PET-OMat-S+D3(BJ) (machine-learned potential) gives ordered W0.75Mo0.25Se2 (Imm2, No. 44) (-1.5% biaxial strain in the (010) plane) a strain energy per atom of 6.176 meV/atom and an average of the two in-plane principal stresses (tension taken as positive) of -3.414 GPa.
Measurements on TiO2 (anatase, I41/amd) find a band gap of 3.14 eV (powder, single-beam photoacoustic spectroscopy). r²SCAN+rVV10 gives TiO2 (titanium dioxide) (Pnma, No. 62) a calculated band-gap energy of 3.54 eV.
PBE+D3(BJ) gives AlB7P8 (P-6m2, No. 187) a ρ of 2.169 g/cm^3, a mean nearest-neighbor separation of 1.916 angstrom, a cell length a of 3.319 angstrom, a cell length c of 28.12 angstrom and a mean bond length between the P site and its 3 nearest neighbours of 1.916 angstrom.
PBE predicts that Mn4Mg2S5Se (P3m1, No. 156) (remark: doubtful) has a CBM effective mass of 2.70 m₀.
PBEsol gives B7N2P3As2 (Imm2) a softest optical mode frequency at q = 0 (negative if unstable) of 111.6 cm^-1.
Experimentally, LaSO (Cmce) has a = 13.215, b = 5.943, c = 5.938 Å (diffraction, on the paper's own axes). PBEsol gives LaSO (Cmce, No. 64) (-1.5% uniaxial strain along [100]) a cell length a of 12.96 angstrom, a b-axis length of 5.892 angstrom, a cell length c of 5.888 angstrom, a ρ of 5.523 g/cm^3, a mean nearest-neighbor separation of 2.279 angstrom and a minimum first-shell distance around La of 2.365 angstrom.
LDA gives NbTaAl2Se8 (C2/m, No. 12) a DOS within ~0.4 eV of EF of 0.280 states/eV per atom.
PBE gives TaNb3As2P2 (Cm) a cell length a of 12.06 angstrom, a b-axis length of 3.405 angstrom, a cell length c of 6.830 angstrom, a ρ of 8.286 g/cm^3, a mean nearest-neighbor separation of 2.560 angstrom and an angle β between the conventional lattice vectors a and c of 106.3 °.